Sr2PbTiO6 (P4mm) (-0.5% strain applied along the [100] axis) was studied in PBEsol, where its lattice constant c equals 9.151 Å, its density equals 6.213 g/cm³, its mean distance to the nearest neighbour equals 2.093 Å, its shortest distance from O to its first shell of neighbours equals 1.746 Å and its longest distance from O to its first shell of neighbours equals 2.102 Å.
Experiment gives unstrained BiSBr (Pnma) a volume of 26.00 Å³/atom (diffraction). demicheleite-(Br) (BiSBr) (-2.4% strain applied along the [001] axis) was studied in PET-OMAD-S+D3(BJ) (machine-learned potential), where its volume equals 25 Å³ per atom.
Pt2PdNiSi4 (Pm) was studied in PBE, where its lattice constant a equals 5.530 Å, its lattice constant b equals 3.524 Å, its lattice constant c equals 5.967 Å, its density equals 9.535 g/cm³, its mean distance to the nearest neighbour equals 2.395 Å and its β of the conventional cell equals 90.29 °.
MgCo2O3 (Immm) was studied in r2SCAN, where its largest spin moment on one atom equals 2.590 μB.
Pb3Zr2O7 (I4/mmm) (under 3 GPa) was studied in mBJ, where its calculated smallest direct gap equals 3.100 eV.
Within GFN1-xTB (tight binding), MgCdGa4O8 (F-43m) (+2% uniaxial strain along [110]) is found to have a volume of 12 Å³ per atom.
Within MACE-MPA-0 (machine-learned potential), Mn2FeNi (P4/mmm) (-0.75% (100) biaxial strain) is found to have a volume of 12 Å³ per atom.
Within PBEsol, BaCuGaP2 (I-4m2) (+1% strain applied along the [100] axis) is found to have a volume of 20 Å³ per atom.
Within PBE+U, MgCoGeO4 (Pnma) is found to have a largest spin moment on one atom of 2.740 μB.
Within MACE-MPA-0 (machine-learned potential), Fe5Co2Ni3 (P4/mmm) is found to have a volume of 11 Å³ per atom.
Within PBEsol, Mn2PtNi (Pmmm) is found to have a net magnetic moment of 2.2 μB per atom.
Within PBEsol, NaAgB2Se4 (I422) (under 2 GPa) is found to have a lattice constant a of 7.097 Å, a lattice constant c of 5.545 Å, a density of 5.569 g/cm³, a mean distance to the nearest neighbour of 2.246 Å, a shortest distance from Ag to its first shell of neighbours of 2.772 Å and a longest distance from Ag to its first shell of neighbours of 3.027 Å.